Computed values

RPA gives geikielite (MgTiO3) in R-3 (on the r2SCAN structure) (remark: from hcp Ti) a formation energy of -3.19 eV/atom. Experimentally, it has a formation enthalpy of -1572.6 kJ/mol (trigonal, 298 K).

PBE gives monoclinic ZrSe3 in P21/m a formation energy of -1.07 eV/atom.

r2SCAN+rVV10, corrected for spin-orbit coupling predicts that L12 Pd3Sn in Pm-3m has a formation energy of -0.52 eV/atom.

r2SCANh gives tetragonal Fe2B a formation energy of -0.18 eV/atom. Experiment gives it a formation enthalpy of -71.2 kJ/mol (tetragonal).

PBE predicts that Al5Y3O12 garnet has a formation energy of -3.26 eV/atom. In the lab, it shows a formation enthalpy of -7177 kJ/mol (298 K, calorimetry).

PBEsol predicts that Fe2P-type Pt2Ge has a formation energy of -0.37 eV/atom.

r2SCAN0 predicts that α-InCl in P213 has a formation energy of -0.99 eV/atom. Measurements on it find a formation enthalpy of -44.5 kcal/mol (298 K).

HSE06 predicts that hexagonal TaSi2 has a formation energy of -0.53 eV/atom. As measured, TaSi2 (P6422) has a formation enthalpy of -119.2 kJ/mol (hexagonal).

vdW-DF-cx gives chalcopyrite GaAgSe2 in I-42d a formation energy of -0.38 eV/atom. As measured, it has a formation enthalpy of -239.4 kJ/mol (298 K, EMF).

B3LYP predicts that B2 CuSc in Pm-3m has a formation energy of -0.32 eV/atom.

r2SCANh predicts that tetragonal SnCoCu2S4 in I-42m has a formation energy of -0.55 eV/atom.

vdW-DF3-opt2 gives orthorhombic CsB3O5 in P212121 a formation energy of -2.56 eV/atom.